With vdW-DF, we obtain for γ-nitrogen (N) a volume per atom of 20.5 Å^3/atom.
Calculations on trigonal Ga5In3Se5S3 (P3m1) (external pressure of 2 GPa) with r²SCAN+D3(BJ) yield a calculated direct band gap of 1.239 eV.
With revTPSS, we obtain for MoRu5 (Cmmm) (at 3 GPa) a volume per atom of 13.6 Å^3/atom.
Calculations on orthorhombic CuPd (Pnma) with r2SCAN meta-GGA yield a formation energy from the elements of -0.11 eV per atom. In experiments on CuPd (Pm-3m), the formation enthalpy is -25.3 kJ/mol, or -0.131 eV/atom.
Calculations on monoclinic Nb2FeS6 (Cm) (under uniaxial strain of +1.6% in the [010] direction) with DFT-LDA yield an electron effective mass of 0.49 m_0.
Calculations on orthorhombic ordered GaTe0.5Se0.5 (Ima2) with evGW0@r²SCAN yield a calculated band gap E_g of 0.63 eV. In experiments on GaTe0.5Se0.5 (alloy, monoclinic, C2/m), the band gap is 1.8 eV (nanostructure, photoluminescence).
Calculations on Pt4Cu3Al (I4/mmm) (-2% biaxial strain in the (001) plane) with DFT (PBEsol) yield a volume per atom of 13.4 Å^3/atom.
Calculations on rhombohedral ordered Zr0.25Ti0.75S2 (R-3m) with r²SCAN+D3(BJ) yield a calculated band gap E_g of 0.32 eV.
With HSE06 hybrid DFT, we obtain for antifluorite dirubidium oxide (external pressure of 1.5 GPa) a calculated direct band gap of 3.575 eV.
Calculations on tetragonal Pd5Pt3 (I-4m2) with PBEsol+DMFT yield a largest long-lived d-shell local moment in the paramagnetic state of 0.088 μB, a highest instantaneous on-site magnetic moment of the d electrons of 0.766 μB and a quasiparticle mass enhancement of 1.091.
With r2SCAN meta-GGA, we obtain for orthorhombic ordered Al0.5Ga0.5B2 (Fddd) a volume per atom of 8.9 Å^3/atom.
With BEEF-vdW, we obtain for Ir2O2BrCl3 (C2) a calculated band gap E_g of 0.00 eV.
With HSEsol, we obtain for orthorhombic Al2CuIr (Cmme) (-2.4% uniaxial deformation along [010], cell otherwise fixed) a calculated band gap E_g of 0.00 eV.
Calculations on trigonal VTiS4 (P-3m1) (in the unit cell of HfVS4) with DFT-LDA yield a density of electronic states g(E) within roughly 0.2 eV on either side of the Fermi level of 0.425 states/eV per atom, an electron spin polarization in an energy window around E_F of 23.78 %, a maximum site-projected spin moment of 0.770 μB, a magneto-crystalline anisotropy energy per atom (positive values indicate an easy axis) of 0.000 meV atom⁻¹, a K_MCA (> 0 for an easy axis) of 0.000 MJ/m³ and an orbital magnetic moment of the most magnetic element of -0.008 μB.
Calculations on rhombohedral NiCoVSi3 (R3m) (under uniaxial strain of +2.25% in the [1-100] direction) with DFT-LDA yield a calculated band gap E_g of 0.00 eV.
With HSE06+D3(BJ), we obtain for triclinic C4H4GaI3N2 (P-1) (ε_biax = +0.8% in the (001) plane) (remark: doubtful) an electron effective mass of 5.02 m_0.